formula, symmetry, system, method, remark, result, experiment
CoNiB2, "Amm2, No. 38", -, DFT (LDA), -, N(E) within ~0.2 eV of E_F 0.507 states/eV per atom; average band velocity magnitude at E_F 3.346 10⁵ m/s, -
SrAgAl3Ga3, "P4mm, No. 99", -1.5% (100) biaxial strain, DFT-r2SCAN, -, N(E) within ~0.2 eV of E_F 0.228 states/eV per atom; strain energy E_s 3.712 meV/atom; mean biaxial stress (tension positive) -2.065 GPa, -
Sc2InGaO6, "R3, No. 146", -, DFT-PBEsol, -, minimum optical phonon frequency ω_min at the Γ point (imaginary modes negative) 149.2 cm^-1; average high-frequency dielectric constant 4.744; orientationally averaged refractive index in the long-wavelength limit 2.178; n_e − n_o -0.059, -
ZnGa2GeO6, "P-6m2, No. 187", -, r2SCAN+D3(BJ), -, formation energy -1.7 eV per atom, -
NbMn8Co3, "P3m1, No. 156", -, SevenNet-0 (machine-learned potential), -, volume per atom 11 Å³ per atom, -
Pb6STe5, "C2/m, No. 12", -1% (010) biaxial strain, GFN1-xTB (tight binding), -, strain energy E_s 3.086 meV/atom; mean biaxial stress (tension positive) -1.721 GPa, -
Ba2BiNbO6, "C2/m, No. 12", -, DFT-r2SCAN, -, Debye temperature (elastic) 334.9 K, -
Ni4Ga3Ge, "R3, No. 146", -, DFT-PBEsol, -, volumetric mass density 8.791 g/cc; average nearest-neighbor distance 2.383 Å; unit-cell edge length a 6.542 Å; lattice constant c 7.897 Å; mean bond length between the Ni site and its 13 nearest neighbours 2.634 Å, -
NiAuCu3In, "P-6m2, No. 187", -, TM, -, formation energy 0.0 eV per atom, -
W3MoCu2Al10, P4/mmm, +0.5% biaxial strain in the (001) plane, DFT-r2SCAN, -, volume per atom 15 Å³ per atom, -
Ga5AlP2Sb4, "C2, No. 5", -2.4% (001) biaxial strain, DFT-r2SCAN, -, distance from phosphorus to the furthest atom in its first coordination sphere 2.388 Å; out-of-plane strain ε_⊥ for the (001) orientation 2.032 %, -
Ru4IrCu3Al8, Amm2, -, PET-OMat-S (machine-learned potential), -, formation energy -0.6 eV per atom, -
C22H24S2, "P-1, No. 2", -, r2SCAN+D4, -, conduction-band effective mass 3.71 m_0, -
Ti5In2Sn, "I4/mmm, No. 139", -, SevenNet-l3i5 (machine-learned potential), -, single-crystal elastic constant C44 33.44 GPa; Poisson's ratio (Voigt–Reuss–Hill average) 0.390; aggregate compressional wave velocity V_P 4.553 km/s; S-wave velocity of the polycrystalline material 1.936 km/s; Debye temperature (elastic) 246.1 K, -
GaVO4, "I4_1/amd, No. 141", -, DFT-PBEsol, -, volume per atom 12 Å³ per atom, -
ScBiH2ClI3, P3m1, -, rVV10, -, calculated lowest direct band-gap energy E_dir 1.185 eV, -
MoSe2, "P-6m2, No. 187", -, DD-RSH-CAM, -, threshold energy for strong absorption (10 per micrometer) 2.130 eV; reflectivity at 589 nm 38.73 %; real refractive index (589 nm) 4.253; extinction coefficient at 589 nm 0.414; real refractive index (193 nm) 1.831; extinction coefficient at 193 nm 2.426, "MoSe2 (2H, P63/mmc): refractive index = 4.93 (at 590 nm, Kramers-Kronig reflectivity)"
Mo2CrRhN, "P4/mmm, No. 123", -, MN15-L, doubtful, calculated band gap 0.0 eV, -
MnCo5P, "P4/mmm, No. 123", -, DFT-PBEsol, -, volumetric mass density 8.591 g/cc; average nearest-neighbor distance 2.260 Å; unit-cell edge length a 3.504 Å; lattice constant c 5.993 Å; mean first-shell distance at the Co site 2.343 Å, -
Ag4C4N4Te3S, Pm, +1.5% biaxial strain in the (001) plane, Hartree-Fock, doubtful, extinction coefficient at 589 nm 0.000, -
FeB, "Cmcm, No. 63", -, CHGNet 0.3.0 (machine-learned potential), -, volume per atom 8 Å³ per atom, "FeB (Pnma): volume = 8.23 Å³/atom (300 K, diffraction)"
FeAlSn, "I4mm, No. 107", lattice parameters set to FeAlGe values, r2SCAN+SOC, -, N(E) within ~0.2 eV of E_F 0.141 states/eV per atom; largest local spin magnetic moment μ_spin 1.212 Bohr magnetons; maximum on-site orbital magnetic moment (absolute value) 0.030 Bohr magnetons, -
IrNi5, "P-62m, No. 189", at p = 16 GPa, AM05, -, N(E) within ~0.2 eV of E_F 1.597 states/eV per atom; spin polarisation near the Fermi level -46.07 %; largest local spin magnetic moment μ_spin 0.664 Bohr magnetons, -
TlIF6, "R-3m, No. 166", -, WC, -, formation energy -1.6 eV per atom, -
Ti2AlC MAX phase, P63/mmc, -1% uniaxial strain along [0001], WC, -, N(E) within ~0.2 eV of E_F 0.340 states/eV per atom, -
AlHf2NbO8, "I-4m2, No. 119", -, DFT-HSE06, -, unit-cell edge length a 6.703 Å; lattice constant c 6.376 Å; volumetric mass density 7.013 g/cc; average nearest-neighbor distance 1.837 Å, -
In5Ga3Se7S, "P3m1, No. 156", at p = 0.5 GPa, HSE06+D3, -, volume change -2.088 %, -
Ba2CuO2F2, "I4/mmm, No. 139", at p = 8 GPa, DFT-r2SCAN, -, N(E) within ~0.2 eV of E_F 0.101 states/eV per atom, -
galena (PbS), Fm-3m, "+1% biaxial strain in the (110) plane, other dimensions held", AM05, -, strain energy E_s 2.200 meV/atom; mean biaxial stress (tension positive) 1.310 GPa, -
GaAlBi2, "Pmm2, No. 25", -3% (001) biaxial strain, r2SCANh, -, calculated band gap 0.2 eV, -
MoNiCuAl, "P4mm, No. 99", +2% (100) biaxial strain, DFT-PBEsol, -, lattice constant c 7.016 Å; volumetric mass density 7.898 g/cc; average nearest-neighbor distance 2.538 Å; shortest Al nearest-neighbour distance 2.469 Å; distance from aluminum to the furthest atom in its first coordination sphere 2.762 Å; out-of-plane strain ε_⊥ for the (100) orientation -1.767 %, -
Hf2ZrTiSe8, "C2/m, No. 12", -, rev-vdW-DF2, -, volume per atom 25 Å³ per atom, -